DFT results

Compound  Symmetry  Case  Functional  Remark  Result  expt.
trigonal TiMo5  P-3m1  -  HSE06 hybrid DFT  -  enthalpy of formation -0.09 eV/atom  -
trigonal SrLaPd2Sb2  P-3m1  -  DFT (PBEsol)  -  density of states within about 0.2 eV of the Fermi energy 0.402 states/eV per atom  -
AgRb2VO4  I-42m  at 2.5 GPa  HSE06 hybrid DFT  -  computed lowest direct band-gap energy E_dir 4.404 eV  -
orthorhombic GaAsO4 (gallium arsenate)  Cmmm  -  DFT-LDA  -  cell volume per atom 9.3 Å3/atom  GaAsO4 (P3121): volume = 13.63 Å³/atom (293 K, diffraction)
monoclinic Na2CaHfTe4  P2/m  -  HISS+SOC  -  cell volume per atom 30.7 Å3/atom  -
Ag2CdSiS2Se2  Fmm2  -  r2SCAN meta-GGA  -  hole effective mass (harmonic mean over directions) 0.714 mₑ  -
monoclinic CuNiO2  C2/m  -  HSE06 hybrid DFT  doubtful  computed band gap 2.39 eV  CuNiO2 (phase not stated): band gap = 2.4 eV (sol-gel film, grain size 115 nm)
tetragonal SrPtGe3  I4mm  -  r2SCAN+rVV10  -  cell volume per atom 20.3 Å3/atom  -
Tc2As3P5  P1  -  HISS  -  computed lowest direct band-gap energy E_dir 1.376 eV; hole effective mass (harmonic mean over directions) 0.578 mₑ  -
Ti2Ag4Ni2B  I4/mmm  -  rMS-RPBEl  -  net magnetic moment μ 0.46 μ_B/atom  -
orthorhombic Ga2BiPO8  Cmmm  -  DFT-LDA  -  cell volume per atom 10.0 Å3/atom  -
tetragonal Ti3ReNi2  P4/mmm  -  r2SCAN meta-GGA  -  lowest optical-branch frequency at the BZ center (negative for an imaginary mode) 100.3 1/cm  -
orthorhombic BaIn2  Imma  (001) biaxial strain, ε = -0.75%  MACE-MPA-0 (machine-learned potential)  without LO-TO splitting  ω_max(Γ) 131 1/cm  -
ZnGeS2  P3m1  -  rev-vdW-DF2  -  incompressibility 57 GPa  -
trigonal Cr6S  P-31m  -  HSE06 hybrid DFT  -  enthalpy of formation 1.35 eV/atom  -
trigonal SrSn2Te3  P-3m1  -  PET-OMat-S (machine-learned potential)  -  arithmetic mean of the Voigt and Reuss shear moduli 21.90 GPa; Young's modulus E in the Hill approximation 54.73 GPa; elastic tensor component C11 62.89 GPa; elastic tensor component C12 17.01 GPa; elastic tensor component C13 28.00 GPa; elastic tensor component C33 56.12 GPa  -
trigonal BaZrAs2O8  P-3m1  -  SevenNet-l3i5 (machine-learned potential)  -  arithmetic mean of the Voigt and Reuss shear moduli 28.94 GPa; Young's modulus E in the Hill approximation 74.14 GPa; elastic tensor component C11 124.4 GPa; elastic tensor component C12 70.80 GPa; elastic tensor component C13 24.64 GPa; elastic tensor component C33 65.99 GPa  -
VPdGe  P-62m  -  DFT (PBEsol)  not the ground state; without LO-TO splitting  ω_max(Γ) 279 1/cm  -
CsAlS2  C2/c  +2.4% uniaxial strain along [010]  r2SCAN meta-GGA  -  static dielectric constant 7.2  -
SnPbGe2Si8  P1  -  PET-OMat-S (machine-learned potential)  -  incompressibility 67 GPa  -
tetragonal Rb2HgGeSe4  I-42m  -  HSE06 hybrid DFT  -  theoretical density 5.132 g/cm³; mean nearest-neighbour (NN) spacing 2.703 Å; cell length a 8.382 Å; lattice constant c 6.999 Å; average distance from the Rb site to its 14 nearest neighbors 3.769 Å  -
tetragonal CoAgSn4  P4/mmm  -  DFT (PBEsol)  -  elastic tensor component C33 102.3 GPa; elastic tensor component C44 20.22 GPa; polycrystalline Poisson's ratio ν (Hill average) 0.369; longitudinal sound velocity vl (polycrystalline) 3.679 km s⁻¹; shear sound speed (polycrystalline) 1.678 km s⁻¹; Debye temperature (elastic) 201.3 K  -
monoclinic Al2SSe2  C2/m  -  PET-OMAD-S+D3(BJ) (machine-learned potential)  -  cell volume per atom 21.2 Å3/atom  -
rhombohedral CsPS2  R-3m  -  TASK  -  hole effective mass (harmonic mean over directions) 0.614 mₑ  -